Simulation summary

[HSE06 hybrid DFT] Be2(BO3)(OH) (Pbca): V/N = 8.3 Å3/atom; vs experiment: volume 8.26 Å³/atom (diffraction)